Calculated properties

Q: What does r2SCAN meta-GGA give for silver indium ditelluride [#33]?
A: The r²SCAN energy gap without spin-orbit interaction is 0.68 eV.
Measurements on AgInTe2 (I-42d) find a band gap of 0.96 eV.

Q: What does r2SCAN meta-GGA give for Na6BrCl5 [C2/m]?
A: The ΔE(VB1–VB2) is 0.00 eV.

Task: estimate the r2SCAN meta-GGA result for Sr<sub>4</sub>AgZn [#123].
Answer: Drude plasma energy ħΩ_p 3.62 eV, Fermi velocity v<sub>F</sub> (rms) 4.53 ×10⁵ m/s, ρ<sub>0</sub> × λ 18.9 ×10⁻¹⁶ Ω m², ω<sub>p</sub>,min 3.43 eV, largest principal plasma frequency 3.98 eV and product of bulk resistivity and mean free path (ρ<sub>0λ</sub>) along the optimal axis 18.9 ×10⁻¹⁶ Ω m²

Task: estimate the r2SCAN meta-GGA result for La<sub>2</sub>ZnAl<sub>3</sub> [#69].
Answer: average Bader volume per La atom 24.4 Å³, average Bader volume per Zn atom 24.7 Å³ and average Bader volume per Al atom 24.4 Å³